As measured, BiSBr (Pnma) has a band gap of 1.95 eV (experimental value quoted from Springer Materials). HSE06+D3 gives BiSBr in P21/m a theoretical band gap of 2.17 eV. DFT-r2SCAN gives Ge<sub>5</sub>Si<sub>4</sub>C(11-20) in R3m (3.8 Å thick) an ionization energy of 4.83 eV. HISS predicts that In<sub>3</sub>Se(10-10) in R-3m (4.5 Å thick) has a theoretical band gap of 0.00 eV. DFT-HSE06 predicts that KMgSbBr<sub>2</sub>Cl<sub>4</sub> in C2 has a volume of 32.0 Å³/atom. DFT-r2SCAN gives Zn substituting for Co in CoPt3 in Pm-3m (1 in 8) a density of states within about 0.4 eV of the Fermi level of 0.795 states/eV per atom, a spin polarisation near the Fermi level of -16.59 % and a largest spin moment on one atom of 2.276 μB. HSE12 gives Ti<sub>2</sub>MoGe<sub>6</sub>(001) in C222 (6.7 Å thick) (remark: doubtful: it includes the strain energy of another functional's geometry) a surface energy of 1.79 J/m2. vdW-DF-C09 predicts that a freestanding sheet of Sn<sub>2</sub>InSbTe<sub>5</sub> in Cmc2<sub>1</sub> (2 layers thick) has a hole mass (harmonic mean over directions) of 0.361 m_e. DFT-PBEsol predicts that Ge substituting for S in zinc-blende CdS in F-43m (1 in 16) has a net spin moment of the cell of 2 μB and a largest spin moment on one atom of 0.245 μB.